Computed values

DD-PBE0 run on Ba2AlTaO6 (space group Fm-3m), P = 5 GPa finished: calculated band gap = 5.5 eV
HSEsol run on ordered MoS0.75Se0.75Te0.5 (space group P3m1) finished: calculated band gap = 0.0 eV
GGA-PBEsol run on beta-PbO2 (space group P42/mnm), -2.4% isotropic strain within the (100) plane finished: calculated band gap = 0.2 eV [observed: unstrained PbO2 (β, P42/mnm): optical gap 1.7 eV]
TM run on antiperovskite Mg3NSb finished: calculated band gap = 0.8 eV [observed: Mg3NSb (Pm-3m): smallest direct gap 1.3 eV (film, 295 K, optical absorption onset)]
HISS run on CSn3 (space group P3m1) finished: calculated band gap = 0.0 eV
HISS run on CaMn2P2 (space group P-3m1), +1.5% uniaxial deformation along [0001], cell otherwise fixed (remark: doubtful) finished: calculated band gap = 0.6 eV
r²SCAN run on Ti6Ga2C (space group P4/mmm), -1% uniaxial strain along [001] finished: calculated band gap = 0.0 eV
B3PW91 run on CuHgTlTe3 (space group Cm) (remark: doubtful: the k-mesh, or the interpolation on it, may be too coarse) finished: calculated band gap = 0.2 eV
HSE run on Sr2SiF8 (space group C2/m), uniaxial strain ε = +3% along [001] finished: calculated band gap = 8.8 eV
HSE run on zinc-blende GaAs (space group F-43m), +3.6% uniaxial strain along [111] finished: calculated band gap = 1.0 eV [observed: unstrained GaAs (F-43m): band gap 1.42 eV (300 K, bulk)]
r²SCAN run on ordered HgS0.25Se0.75 (space group P3m1), using the Cd4SSe3 cell parameters finished: calculated band gap = 0.0 eV
HSE run on AuCuInGaSe4 (space group I-4) finished: calculated band gap = 0.6 eV
HSE run on MnO (space group P63mc), using the CdO cell parameters finished: calculated band gap = 0.6 eV [observed: unstrained MnO (Fm-3m): band gap 3.9 eV]
GGA-PBEsol run on Ti2Pt2PbSi (space group R3m), on the lattice of Ti2Pt2GeSi finished: calculated band gap = 0.9 eV
HSE run on Y4SeO3F4 (space group I4mm) finished: calculated band gap = 3.0 eV
HSE run on Zr2NiAu (space group P4mm) finished: calculated band gap = 0.0 eV